{"formula": "EuTiO3", "sg": "Pm-3m", "xc": "rVV10", "remark": "in its own antiferromagnetic order", "magnetic moment [Bohr magnetons per atom]": 0.0, "measured": "EuTiO3 (I4/mcm): saturation moment per atom 1.386 μB (powder, in a saturating field, 1.3 K, saturation magnetisation above 1.4 T)"}
{"formula": "rock salt nickel oxide", "xc": "r2SCAN+D3", "remark": "D3 may have made this false; in its own antiferromagnetic order", "magnetic moment [Bohr magnetons per atom]": 0.0}
{"formula": "rock salt vanadium monoxide", "sg": "Fm-3m, cubic", "xc": "HSE06", "remark": "in its own antiferromagnetic order", "magnetic moment [Bohr magnetons per atom]": 0.0}
{"formula": "MnCo2Ge", "sg": "Fm-3m, cubic", "xc": "B3LYP", "magnetic moment [Bohr magnetons per atom]": 1.3, "measured": "saturation moment per atom 1.27 μB (magnetisation measurement)"}
{"formula": "Fe2LuO4", "sg": "R-3m, rhombohedral", "xc": "optB88-vdW", "remark": "in its own antiferromagnetic order", "magnetic moment [Bohr magnetons per atom]": 0.0, "measured": "net moment 0.414 μB/atom (a saturated moment, from the magnetisation)"}
{"formula": "MnFe2Si", "sg": "Fm-3m, cubic", "xc": "r2SCAN0", "remark": "in its own antiferromagnetic order", "magnetic moment [Bohr magnetons per atom]": 0.0, "measured": "saturation moment per atom 0.55 μB (polycrystal, 3 K, vibrating sample magnetometry)"}
{"formula": "pyrophanite (manganese titanate)", "sg": "R-3, rhombohedral", "xc": "RPBE", "remark": "in its own antiferromagnetic order", "magnetic moment [Bohr magnetons per atom]": 0.0}
{"formula": "cubic perovskite TlMnCl3", "sg": "Pm-3m", "xc": "PBE+U", "remark": "in its own antiferromagnetic order", "magnetic moment [Bohr magnetons per atom]": 0.0}